First-principles data

When Nb4Ta2C3 (C2/m) is calculated with PET-OMAD-S (machine-learned potential), the volume is 13.8 Å³ per atom.
When Sb4Bi3Br3 (C2/m) (at 1 GPa) is calculated with PBE, the volume is 32.7 Å³ per atom.
We ran PBEsol on cubic cadmium pyrotantalate (#227) (ε_biax = +1.5% in the (110) plane) and found that its volume is 13.0 Å³ per atom. Experimentally, unstrained Cd2Ta2O7 (Fd-3m) has a volume of 12.71 Å³/atom (diffraction).
When trigonal HfNbSi2C4 (#156) (uniaxially strained by -0.75% along [0001]) is calculated with PET-MAD-S 1.6 (machine-learned potential), the volume is 12.7 Å³ per atom.
When inverse spinel magnesium gallium oxide (#74) (uniaxially strained by -0.8% along [010]) is calculated with MACE-MPA-0 (machine-learned potential), the volume is 10.5 Å³ per atom.
We ran PBEsol on orthorhombic TaNbW2Mo2 (#38) and found that its volume is 16.1 Å³ per atom.
We ran rev-vdW-DF2 on trigonal WNbSe3Te (#156) (ε_biax = +2% in the (0001) plane) and found that its volume is 23.0 Å³ per atom.
We ran LDA on In5GaN6 (P3m1) and found that its volume is 14.6 Å³ per atom.
When trigonal Pt2Al3 (#164) (at 16 GPa) is calculated with PBE, the volume is 15.0 Å³ per atom.
When orthorhombic YSc2InN4 (#25) (ε_biax = -1% in the (001) plane) is calculated with PBEsol, the volume is 12.1 Å³ per atom.
We ran revTPSS on orthorhombic HfSn2SiO8 (#65) (ε_biax = -1.5% in the (001) plane) and found that its volume is 11.0 Å³ per atom.
When rhombohedral gadolinium orthoaluminate (#167) (uniaxially strained by +3% along [1-100]) is calculated with rigid-ion Morse (force field) (remark: doubtful: the cells may differ in a second way, such as a distortion that only some of them made, so their differences needn't come from the stated change), the volume is 10.9 Å³ per atom. In experiments on unstrained GdAlO3 (Pnma), the volume is 10.38 Å³/atom (295 K, diffraction).
When D022 tantalum trialuminide (uniaxially strained by -2% along [110]) is calculated with PET-OMat-S (machine-learned potential), the volume is 15.8 Å³ per atom. In experiments on unstrained TaAl3 (I4/mmm), the volume is 15.75 Å³/atom (293 K, diffraction).
We ran PET-MAD-S 1.6 (machine-learned potential) on rhombohedral GaAl6As7 (#160) and found that its volume is 22.9 Å³ per atom.
When TiGeN2O (Cc) is calculated with r2SCAN, the volume is 15.4 Å³ per atom.
We ran PBEsol on PtCoSi4 (R-3m) (at 16 GPa) and found that its volume is 13.1 Å³ per atom.